{"compound": "Ru2GeSi", "space_group": "P4/mmm", "method": "DFT-PBEsol", "mean atomic volume [Å³/atom]": 12.9}
{"compound": "hcp zinc", "system": "+1.5% biaxial strain in the (11-20) plane", "method": "DFT (r2SCAN)", "mean atomic volume [Å³/atom]": 14.9, "measured": "unstrained Zn (P63/mmc): volume = 15.21 Å³/atom (diffraction)"}
{"compound": "hawleyite (cadmium sulfide)", "method": "MACE-MPA-0 (machine-learned potential)", "mean atomic volume [Å³/atom]": 26.3, "measured": "volume = 24.81 Å³/atom (diffraction)"}
{"compound": "inverse perovskite lithium barium fluoride", "system": "+2% uniaxial strain along [001]", "method": "WC", "mean atomic volume [Å³/atom]": 12.7}
{"compound": "rutile magnesium fluoride", "space_group": "P42/mnm", "method": "DFT-PBE", "mean atomic volume [Å³/atom]": 11.4, "measured": "volume = 10.73 Å³/atom (diffraction)"}
{"compound": "Si (silicon)", "method": "PET-OMat-S (machine-learned potential)", "mean atomic volume [Å³/atom]": 20.4, "measured": "volume = 20.02 Å³/atom (300 K, diffraction)"}
{"compound": "ScC2", "space_group": "P6/mmm", "method": "DFT (r2SCAN)", "mean atomic volume [Å³/atom]": 8.4}
{"compound": "RbN3 (rubidium azide)", "space_group": "P4/mmm", "system": "+1.5% biaxial strain in the (100) plane", "method": "DFT-PBEsol", "mean atomic volume [Å³/atom]": 19.6}
{"compound": "c-boron arsenide", "method": "PET-OMAD-S (machine-learned potential)", "mean atomic volume [Å³/atom]": 13.6, "measured": "volume = 13.63 Å³/atom (diffraction)"}
{"compound": "TiPtSi", "space_group": "F-43m", "method": "LAK", "mean atomic volume [Å³/atom]": 17.1}
{"compound": "α-germanium telluride", "space_group": "R3m", "system": "at 2 GPa", "method": "DFT-PBE", "mean atomic volume [Å³/atom]": 26.5, "measured": "GeTe (Fm-3m) at ambient pressure: volume = 27.16 Å³/atom (diffraction)"}
{"compound": "L12 AlCu3", "method": "PET-OMAD-S (machine-learned potential)", "mean atomic volume [Å³/atom]": 12.0}